{"formula": "vanadium sulfide (VS₂)", "sg": "P-3m1, trigonal", "case": "+1.2% biaxial strain in the (0001) plane", "xc": "PBE+D3(BJ)", "DOS(E_F) [states/eV per atom]": 0.761, "average band velocity magnitude at E_F [10⁵ m/s]": 3.229, "energy difference ΔE with respect to the unstrained lattice [meV/atom]": 3.023, "average in-plane stress (σ_xx + σ_yy)/2 (tensile > 0) [GPa]": 2.504}
{"formula": "alpha-AgGaO₂", "sg": "R-3m, rhombohedral", "xc": "DFT-r2SCAN", "bulk modulus K [GPa]": 161, "observed": "bulk modulus 169 GPa (3-layer polytype, powder, synchrotron XRD to 9.7 GPa)"}
{"formula": "lanthanum bismuth gallium oxide (LaBiGa₂O₆)", "sg": "P4/mmm, tetragonal", "case": "at 12 GPa", "xc": "DFT-PBE", "average volume per atom [A^3/atom]": 11.2}
{"formula": "palladium platinum cobalt oxide (Pd₂PtCo₃O₆)", "sg": "C2/m, monoclinic", "case": "+1.5% biaxial strain in the (010) plane", "xc": "DFT-PBEsol", "electronic DOS in a window of about ±0.4 eV centered on the Fermi energy [states/eV per atom]": 0.337, "energy difference ΔE with respect to the unstrained lattice [meV/atom]": 6.761, "average in-plane stress (σ_xx + σ_yy)/2 (tensile > 0) [GPa]": 7.099}
{"formula": "cadmium magnesium zinc oxide (CdMg₂ZnO₄)", "sg": "Pm, monoclinic", "case": "+3.38% shear strain between [010] and [001]", "xc": "PBEsol+D3", "direction-averaged hole mass m_h (harmonic mean) [m0]": 1.012, "energy difference ΔE with respect to the unstrained lattice [meV/atom]": 1.201, "shear stress τ [GPa]": 0.901}
{"formula": "Ti-Ta-Nb-Ru compound Ti₂TaNbRu₄", "sg": "P4/mmm, tetragonal", "case": "+1.6% biaxial strain in the (001) plane", "xc": "PET-MAD-S 1.6 (machine-learned potential)", "average volume per atom [A^3/atom]": 15.6}
{"formula": "zinc indium aluminum oxide (Zn₂InAlO₅)", "sg": "P6₃/mmc, hexagonal", "case": "+2% biaxial strain in the (0001) plane, other dimensions held", "xc": "HSE06@PBE", "theoretical smallest valence-to-conduction band gap at the same k-point [eV]": 3.328}
{"formula": "TaCd3", "sg": "Pm-3m", "xc": "LDA (VWN)", "electronic DOS in a window of about ±0.2 eV centered on the Fermi energy [states/eV per atom]": 0.360, "average band velocity magnitude at E_F [10⁵ m/s]": 5.419}
{"formula": "Ti3Ir3Ge2Si", "sg": "P3", "xc": "MACE-MPA-0 (machine-learned potential)", "remark": "doubtful", "bulk modulus K [GPa]": 195}
{"formula": "barium strontium titanium oxide (BaSrTi₂O₆)", "sg": "P4mm, tetragonal", "xc": "DFT-PBEsol", "ΔE_f [eV atom⁻¹]": -3.25}
{"formula": "SbSI", "sg": "Pnma, orthorhombic", "case": "+2% biaxial strain in the (001) plane", "xc": "MACE-MPA-0+D3(BJ) (machine-learned potential)", "average volume per atom [A^3/atom]": 30.5, "observed": "unstrained SbSI (Pnma): volume 29.49 Å³/atom (diffraction)"}
{"formula": "In₆N₅P", "sg": "Cm, monoclinic", "xc": "GFN1-xTB (tight binding)", "average volume per atom [A^3/atom]": 18.9}